Computed values

WC-type CMo, at 5 GPa | PBEsol | elastic Debye temperature θ_D 833.0 K [experiment: CMo (phase not stated) at ambient pressure: Debye temperature 620 K]
B32 InNa | r2SCAN | N(E) within ~0.2 eV of E_F 0.156 states/eV per atom | Fermi velocity averaged over the Fermi surface 7.111 10⁵ m/s
wurtzite BN, at 9 GPa | PET-MAD-S 1.6 (machine-learned potential) | volume per atom 5.8 Å³ per atom [experiment: BN (F-43m) at ambient pressure: volume 5.91 Å³/atom (diffraction)]
Al3CoNiPt in #99 | PBEsol | computed E_gap 0.00 eV
ordered In0.5Ga0.5P in #166 | WC | N(E) within ~0.2 eV of E_F 0.536 states/eV per atom | Fermi velocity averaged over the Fermi surface 7.069 10⁵ m/s
hcp Li | PBEsol | electrical resistivity at 300 K 10.0 μΩ cm [experiment: Li (bcc, Im-3m): resistivity 8.5 μΩ cm (273 K, limit for highest purity, annealed)]
zinc-blende BeSe in #216 | LDA | volume per atom 16.5 Å³ per atom
B1 FNa, at 3 GPa | PET-OMAD-S+D3(BJ) (machine-learned potential) | volume per atom 11.4 Å³ per atom [experiment: FNa (Fm-3m) at ambient pressure: volume 12.49 Å³/atom (341 K, diffraction)]
Rh2P in Fm-3m | PBEsol | formation energy per atom -0.82 eV per atom
body-centered cubic Rb | PBE | N(E) within ~0.2 eV of E_F 0.892 states/eV per atom | Fermi velocity averaged over the Fermi surface 7.304 10⁵ m/s | direction-averaged ω_p 3.801 eV | directionally averaged resistivity–mean free path product 24.86 10⁻¹⁶ Ω m² [experiment: plasma energy 3.65 eV (from optical plasma edge, core polarisation neglected)]
C2TaTi in #115, on the lattice of TaSiC2 | PBEsol | ρ_ab (phonon-limited, 300 K) 16.68 μΩ cm | phonon resistivity ρ_ph parallel to c at T = 300 K 19.62 μΩ cm | electron-phonon coupling strength λ 0.438 | electron mean free path at 300 K 7.406 nm
ordered Si0.5Ge0.5 in #164, +2.4% uniaxial strain along [0001] | Tersoff (force field) | elastic strain energy 5.943 meV/atom | σ (uniaxial, tension positive) 3.714 GPa
GeMgN2 in #166 | PBEsol | computed E_gap 2.38 eV [experiment: GeMgN2 (Pna21): band gap 4.28 eV (film, optical transmittance)]
ordered CdS0.5Te0.5 in #115, +0.75% biaxial strain in the (001) plane | PBE+D3(BJ) | computed E_gap 0.55 eV
B2V in #166 | r2SCAN | volume per atom 8.3 Å³ per atom [experiment: B2V (P6/mmm): volume 7.93 Å³/atom (295 K, diffraction)]
rock-salt CNb in #225, at 7.5 GPa | PBEsol | volume per atom 10.8 Å³ per atom [experiment: CNb (Fm-3m) at ambient pressure: volume 11.16 Å³/atom (diffraction)]